Calculated properties

According to rev-vdW-DF2, ordered GaSe₀.₇₅S₀.₂₅ [P6₃mc, No. 186] (at 3 GPa) has a cell volume per atom of 22.4 Å³/atom.
At the BLYP level, Ta₆PtAl [Pm3̄, No. 200] (remark: doubtful: it includes the strain energy of another functional's geometry) shows a ΔE_f of -0.24 eV per atom.
At the DFT (r2SCAN) level, WCo₂Ni [P4/mmm, No. 123] (remark: doubtful: the average over energy may be far from the value at the Fermi level itself, and can even change the other way) shows a near-Fermi-level density of states (DOS, window half-width ≈ 0.2 eV) of 0.491 states/eV per atom.
At the DFT (r2SCAN) level, Mn₂CoSn₃ [Cmmm, No. 65] shows a magnetization M of 1.35 Bohr magnetons per atom.
According to hybrid DFT (HSE06), kesterite ZnCu₂GeSe₄ has a crystallographic density D_x of 5.461 g/cm3, an average distance from each atom to its closest neighbor of 2.409 Å, a unit-cell edge length a of 5.636 Å, a unit cell dimension c of 11.12 Å and a mean Zn-site bond distance (CN = 4) of 2.461 Å. As measured, it has a = 5.607, c = 11.04 Å (powder XRD). As measured, ZnCu2GeSe4 (tetragonal) has a density of 5.52 g/cm³ (calculated from X-ray cell).
At the LDA (VWN) level, Cr₃Au [Pm3̄n, No. 223] (on the lattice of V3Au) shows a magnetization M of 0.00 Bohr magnetons per atom.
According to LDA+SOC, BiNiO₃ [Imma, No. 74] has a magnetization M of 0.00 Bohr magnetons per atom.
At the hybrid DFT (HSE06) level, ordered Ti₀.₇₅Zr₀.₂₅Ru [C2/m, No. 12] shows a computed bandgap energy of 0.00 eV.
According to HSE06+BSE, CaH₂ [Fm3̄m, No. 225] (-0.5% biaxial strain in the (001) plane) has a ground-state direct-exciton binding energy of 0.553 eV and a refractive index at 589 nm including excitonic effects of 2.309.
According to DFT (r2SCAN), KNaMnH₆ [P4₂/mmc, No. 131] (remark: doubtful) has a directional harmonic mean hole mass ⟨1/m_h*⟩⁻¹ of 2.293 m_0.
At the SevenNet-0 (machine-learned potential) level, Ga₂AlB₂As₅ [R3m, No. 160] (R3m order with 30% unlike pairs) shows an arithmetic mean of the Voigt and Reuss shear moduli of 32.27 GPa, a VRH Young's modulus of 84.20 GPa, an elastic stiffness constant C11 of 113.3 GPa, an elastic stiffness constant C12 of 48.26 GPa, an elastic stiffness constant C13 of 43.69 GPa and an elastic stiffness constant C33 of 153.0 GPa.
At the DFT (r2SCAN) level, Cs₂RbFeF₆ [I4/m, No. 87] (spins alternating (101) planes) shows a highest spin magnetic moment among all atomic sites of 4.264 μB.